Simulation summary

crystal, space group, case, theory, remark, result, lab value
rock-salt TiN, Fm-3m, -0.75% uniaxial strain along [111], PET-MAD-S 1.6 (machine-learned potential), without LO-TO splitting, highest-frequency Γ mode without LO–TO splitting 537 cm^-1, -
ordered W0.5Mo2.5CrN4, No. 8, -, GGA-PBE, doubtful: it includes the strain energy of another functional's geometry, heat of formation -0.4 eV per atom, -
ordered Hf0.5Zr0.5N, No. 99, -1% equibiaxial strain in (001), GGA-PBE, -, DOS near EF (about ±0.4 eV) 0.293 states/eV per atom, -
fcc La, No. 225, -, MACE-MPA-0 (machine-learned potential), -, V/N 37 Å³/atom, volume 37.13 Å³/atom (diffraction)
Al2B3N5, No. 5, -1.5% equibiaxial strain in (001), GGA-PBEsol, -, V/N 7 Å³/atom, -
sinoite (N2OSi2), -, +3% equibiaxial strain in (010), PET-OMat-S+D3(BJ) (machine-learned potential), -, E(ε) − E(0) 21.20 meV/atom; direction-averaged in-plane stress σip (positive for tension) 9.592 GPa, -
N2STi2, No. 36, at 4 GPa, GGA-PBEsol, -, maximum first-shell bond length around nitrogen 1.890 Å; volumetric change -9.329 %, -
ordered Ge0.5Si2.5N4, No. 6, -, LAK, -, average electron effective mass 0.45 m_0, -
SnGe3S4, Cm, -, HSE, "doubtful: the step to a band edge, which was taken from another method's bands, may not hold here", computed energy gap 0.0 eV, "Ge0.75Sn0.25S (Pnma): band gap 1.4 eV (nanostructure, diffuse reflectance)"
Al6NP3Sb2, P3m1, at 1.5 GPa, r²SCAN, -, unit-cell parameter a 3.885 Å; c-axis length 19.31 Å; theoretical density 3.371 g/cm³; mean NN distance 2.308 Å; shortest Sb–X distance (X in the first shell) 2.535 Å; maximum first-shell bond length around antimony 2.647 Å, -
GeSi6, No. 160, +1% equibiaxial strain in (0001), GFN1-xTB (tight binding), -, hole effective mass mh* harmonically averaged over directions 0.299 m_0; E(ε) − E(0) 2.399 meV/atom; direction-averaged in-plane stress σip (positive for tension) 1.689 GPa, -
Sc2InAlO6, P-6m2, on the lattice of Sc2GaAlO6, rSCAN, -, computed minimum vertical band gap 3.753 eV, -